Calculated properties

cubic RuScCa2O6 in Fm-3m by WC (remark: not the ground state) => density of states N(E) averaged over approximately EF ± 0.2 eV 0.349 states/eV per atom, spin polarisation in the vicinity of the Fermi level 19.86 %, maximum local spin moment 1.337 μB
rhombohedral Pd2Mo3V3 in R32 by LDA => density of states N(E) averaged over approximately EF ± 0.2 eV 1.411 states/eV per atom
tetragonal Al3Rh2Ru in P4/mmm by TPSS => density of states N(E) averaged over approximately EF ± 0.2 eV 0.269 states/eV per atom
tetragonal CdZn4S3Se2 in I4mm by r²SCAN => density of states N(E) averaged over approximately EF ± 0.2 eV 0.079 states/eV per atom
orthorhombic GaZnHfMg in Pmmm by HISS => density of states N(E) averaged over approximately EF ± 0.2 eV 0.245 states/eV per atom, average vF 8.075 10⁵ m/s
Sc2Ag4Cu2B in I4/mmm, on the lattice of Sc2Rh4Cu2B by HSE06 => density of states N(E) averaged over approximately EF ± 0.2 eV 0.481 states/eV per atom
orthorhombic GaZnCuTi in Pmmm by HSE06 => density of states N(E) averaged over approximately EF ± 0.2 eV 0.531 states/eV per atom, average vF 4.655 10⁵ m/s
L21 AlCu2Ti, +3% uniaxial deformation along [110], cell otherwise fixed by PBEsol => density of states N(E) averaged over approximately EF ± 0.2 eV 0.438 states/eV per atom, average vF 4.828 10⁵ m/s, strain-induced change in total energy 9.303 meV per atom, σ (uniaxial, tension positive) 7.306 GPa
tetragonal FeCuSe2 in P-4m2 by HSE06 (remark: not the ground state) => density of states N(E) averaged over approximately EF ± 0.2 eV 0.164 states/eV per atom, spin polarisation in the vicinity of the Fermi level -41.94 %, maximum local spin moment 3.860 μB
orthorhombic Ni2AuSr2 in Immm by LAK => density of states N(E) averaged over approximately EF ± 0.2 eV 0.508 states/eV per atom
hcp Ti, (10-10) in-plane biaxial strain of +1.2% by HSE06 => density of states N(E) averaged over approximately EF ± 0.2 eV 0.582 states/eV per atom, average vF 4.080 10⁵ m/s, strain-induced change in total energy 3.539 meV per atom, mean in-plane normal stress in the tension-positive convention 2.781 GPa
tetragonal Al2Cu2PtIrZr2 in P-4m2 by r²SCAN => density of states N(E) averaged over approximately EF ± 0.2 eV 0.532 states/eV per atom
orthorhombic PtRhMo4Nb2 in Pmmm by PBEsol => density of states N(E) averaged over approximately EF ± 0.2 eV 1.292 states/eV per atom, shear modulus (VRH average) 94.04 GPa, Young's modulus (Voigt–Reuss–Hill average) 252.0 GPa, Voigt-Reuss-Hill Poisson ratio ν_VRH 0.340, longitudinal sound velocity vl (polycrystalline) 5.797 km s⁻¹, polycrystalline shear wave velocity 2.856 km s⁻¹
tetragonal Hf3Si2 in P4/mbm, (001) in-plane biaxial strain of +1%, no out-of-plane cell relaxation by HSE06 => density of states N(E) averaged over approximately EF ± 0.2 eV 0.489 states/eV per atom, strain-induced change in total energy 4.303 meV per atom, mean in-plane normal stress in the tension-positive convention 3.695 GPa
hexagonal CrN in P-6m2, same cell size and shape as MoN by LDA => density of states N(E) averaged over approximately EF ± 0.2 eV 0.877 states/eV per atom, average vF 2.762 10⁵ m/s, maximum local spin moment 0.000 μB [measured: unstrained CrN (orthorhombic antiferromagnetic, Pnma): ordered moment 2.36 μB (for Cr, neutron diffraction)]
tetragonal Co2YSiAs in I4mm by HISS => density of states N(E) averaged over approximately EF ± 0.2 eV 0.275 states/eV per atom, spin polarisation in the vicinity of the Fermi level -0.53 %, maximum local spin moment 1.006 μB